Crystal  Symmetry  System  observed  Theory  Remark  Result
ZnCo2Ge  Fm-3m  on the lattice of FeCo2Ge  -  DFT-PBEsol  -  net spin moment 0.0 Bohr magnetons per atom
trigonal ordered InSe0.25S0.75  P3m1  -  -  PBE+D3(BJ)  -  atomic volume 27 A^3/atom
tetragonal TiCdO2Se  P4/mmm  -  -  RPBE  -  min. optical phonon freq. at Γ (imag. as negative) -312.6 cm⁻¹
rock-salt vanadium nitride  -  -  formation enthalpy -217.1 kJ/mol, or -1.125 eV/atom (298.15 K)  DFT (LDA)  -  E_f -1.5 eV/atom
trigonal Al2GaSb3  P3m1  -  -  PET-MAD-S 1.6 (machine-learned potential)  -  bulk modulus K 50 GPa
monoclinic GaAl2Au3Te6  Cm  -  -  DFT-PBEsol  -  unit-cell edge length a 7.715 Å; lattice constant b 13.38 Å; c 7.481 Å; density ρ 6.782 g cm⁻³; ⟨dNN⟩ 2.639 Å; interaxial angle β in the conventional cell 110.1 degrees
trigonal MoWS2Se2  P3m1  (0001) in-plane biaxial strain of -0.5%  -  GLLB-SC  -  electron band mass 0.51 m_0
monoclinic HfAu2S3  Cc  -  -  DFT-PBE  -  atomic volume 29 A^3/atom
tetragonal Y2TbO4Cl  P4/mmm  -  -  DFT-PBE  -  net spin moment 0.8 Bohr magnetons per atom
ScIn3B3  R3m  -  -  PET-OMat-S (machine-learned potential)  -  bulk modulus K 58 GPa
cubic In3Te4  Fd-3m  -  -  MACE-MPA-0 (machine-learned potential)  -  atomic volume 35 A^3/atom
tungsten ditelluride (WTe2)  -  2D form, +0.5% equibiaxial in-plane strain  -  PET-OMAD-S (machine-learned potential)  without LO-TO splitting  ω_max(Γ) 243 cm⁻¹
PbI2  -  sheet  -  DFT-HSE06  -  CBM depth below vacuum 3.5 eV
orthorhombic AlBN2  Pmma  -  -  DFT (LDA)  -  hole effective mass (harmonic mean over directions) 1.766 m_0
ZrTiO4  Pmma  -1.5% biaxial strain in the (001) plane  -  AM05  -  energy relative to the unstrained structure 4.691 meV atom⁻¹; average of the two in-plane principal stresses (tension taken as positive) -3.938 GPa
monoclinic PtSSe  C2/m  (010) in-plane biaxial strain of +4.5%  -  PBE+D3(BJ)  -  energy relative to the unstrained structure 28.05 meV atom⁻¹; average of the two in-plane principal stresses (tension taken as positive) 4.915 GPa
trigonal Cd2BaSb2  P-3m1  -  a = 4.77, c = 8.08 Å (single crystal, single-crystal X-ray diffraction)  DFT-PBE  -  density ρ 6.039 g cm⁻³; ⟨dNN⟩ 3.052 Å; unit-cell edge length a 4.862 Å; c 8.136 Å; mean bond length between the Sb site and its 4 nearest neighbours 2.954 Å
trigonal MoTiN2  P-3m1  -  -  PET-OMat-S (machine-learned potential)  -  atomic volume 10 A^3/atom
trigonal Mo3WS7Se  P3m1  -  -  PBE+D3(BJ)  -  unit-cell edge length a 3.165 Å; c 24.34 Å; density ρ 6.098 g cm⁻³; ⟨dNN⟩ 2.412 Å; shortest center-to-vertex distance in the S coordination polyhedron 2.394 Å; d_max from S to its first coordination shell 2.410 Å
NiAs-type molybdenum mononitride  -  (0001) in-plane biaxial strain of +1.5%  unstrained MoN (hexagonal): density 9.18 g/cm³ (theoretical (full) density)  DFT-PBE  -  unit-cell edge length a 2.901 Å; c 5.649 Å; density ρ 8.870 g cm⁻³; ⟨dNN⟩ 2.191 Å; shortest center-to-vertex distance in the Mo coordination polyhedron 2.191 Å; d_max from Mo to its first coordination shell 2.191 Å
orthorhombic PbWSi2O8  Pmmm  -  -  SevenNet-l3i5 (machine-learned potential)  -  min. optical phonon freq. at Γ (imag. as negative) -312.9 cm⁻¹
monoclinic LaMg4NaAs4  P2/m  -  -  PET-OMat-S+D3(BJ) (machine-learned potential)  -  bulk modulus K 52 GPa
orthorhombic Sn3Pt8Gd3  Pnnm  -  -  PBE+U  -  atomic volume 20 A^3/atom
zinc-blende AlAs  F-43m  -  density 3.717 g/cm³ (zincblende, 300 K), a = 5.66 Å (cubic, single crystal, 300 K)  DFT-PBEsol  -  density ρ 3.684 g cm⁻³; ⟨dNN⟩ 2.462 Å; unit-cell edge length a 5.685 Å; shortest Al nearest-neighbor distance 2.462 Å